Simulation summary

PBE predicts that As_Ta^{0} in orthorhombic TaAsO5 in #62 (cell size N_atoms = 28) has an avg. 1NN radial relaxation around the defect (+ outward, − inward) of -0.092 Å and a maximum displacement of a host atom from its unrelaxed position of 0.354 Å.
HSE06@PBE gives a (0001) film of SiO2 (t ≈ 13 Å, outermost O atoms replaced with S) a calculated band gap of 4.29 eV.
HSE06 gives Cu_i^{0} in trigonal Al3P2As in #156 (cell size N_atoms = 24) a calculated HOMO-LUMO energy gap ΔEHL of 0.000 eV.
PBEsol gives a neutral F vacancy in H4PF in P63mc (36-atom cell) a net spin magnetic moment per cell of 1 Bohr magnetons and a largest atomic spin magnetic moment of 0.350 Bohr magnetons.
LDA gives a neutral Zn vacancy in ZnGeN2 in P3m1 (36-atom cell, from the pure elements) (remark: doubtful: it includes the strain energy of another functional's geometry) a formation enthalpy of 4.54 eV.
r2SCAN predicts that rhombohedral Al3In3WO12 in #146 has a calculated density of 6.383 g/cm3, a mean distance to the closest neighbouring atom of 1.915 Å, a lattice constant a of 9.259 Å, a c-axis length of 8.424 Å, an avg. distance from Al to its 6 NNs of 2.038 Å and an avg. distance from In to its 6 NNs of 2.193 Å.
PBE+D3(BJ) predicts that the (11-20) face of rhombohedral Al2B3As5 in #160 (slab thickness = 3.6 Å) has an E_vac − E_CBM of 3.83 eV.
PBE predicts that the (11-20) face of rhombohedral HfSiC2 in #160 (slab thickness = 6.6 Å) has a γ_surf of 1.50 J/m2.
PBE gives rhombohedral NaLiTa2O6 in #146 a volume per atom of 11.7 A^3/atom.
PBEsol gives the (100) face of perovskite NaSbO3 in #62 (slab thickness = 5.5 Å) a γ_surf of 1.01 J/m2.
WC gives a sheet of Sc2SeTe2 an E_vac − E_CBM of 4.94 eV.
r2SCAN+rVV10 gives In4Al2Ga2S3Se5 in Pm a ΔH_mix relative to In4Ga4S3Se5 (Pm) and In4Al4S3Se5 (Pm) of -13.65 meV/atom.
PBE gives the (001) face of cubic Fe in #227 (slab thickness = 4.4 Å) a γ_surf of 2.59 J/m2. As measured, Fe (phase not stated) has a mean surface energy of 1.95 J/m² (crystal-vapor).
PBEsol+D3(BJ) gives V_Cl^{0} (site 1 of 2) in monoclinic AlCl3 in #12 ((001)-oriented, in-plane biaxial strain of -1.5%, supercell size 32 atoms) a net spin magnetic moment per cell of 1 Bohr magnetons and a largest atomic spin magnetic moment of 0.310 Bohr magnetons.
PBEsol gives the (010) face of monoclinic Al6P4SbAs in #8 (slab thickness = 17.9 Å) an E_vac − E_CBM of 4.58 eV.
PBEsol gives zinc-blende BP a calculated band gap of 1.14 eV. When it is measured, the band gap is 2.1 eV.
r2SCAN predicts that V_Ni^{0} in rhombohedral Co3NiSi4 in #146 (32-atom cell, chemical potentials of the pure elements) has a formation enthalpy of 1.13 eV.
PBEsol predicts that the (110) face of tetragonal CdZnTe2 in #122 (slab thickness = 8.9 Å) has a mean distance to the closest neighbouring atom of 2.635 Å, a slab thickness d between the centres of the outermost atoms of 7.299 Å and a minimum atomic pair distance r_min of 2.570 Å.
PBEsol predicts that CoPtSi2 in Pmc21 (remark: without LO-TO splitting) has a highest optical phonon frequency at Γ of 439 1/cm.
r2SCAN+D3(BJ) gives V_S^{0} (site 1 of 2) in trigonal Pt3S2Se4 in #156 (cell size N_atoms = 36) an avg. 1NN radial relaxation around the defect (+ outward, − inward) of 0.089 Å and a maximum displacement of a host atom from its unrelaxed position of 0.208 Å.
PBEsol predicts that Pd_Cu in C15 Be2Cu (x_Pd = 6.25%) has a DOS within ~0.4 eV of EF of 0.160 states/eV per atom.
LDA predicts that orthorhombic Al8AsPSb6 in #38 (remark: doubtful: it includes the strain energy of another functional's geometry) has a ΔH_mix relative to Al4PSb3 (Pmm2) and Al4AsSb3 (Pmm2) of 0.326 meV/atom.
PBE predicts that the (11-20) face of rhombohedral YAlO3 in #167 (slab thickness = 10.6 Å) has an IP of 6.45 eV.
rVV10 gives As substituting for Te (site 1 of 4) in W3MoTe8 in P-6m2 (12.5% As) a calculated HOMO-LUMO energy gap ΔEHL of 0.000 eV.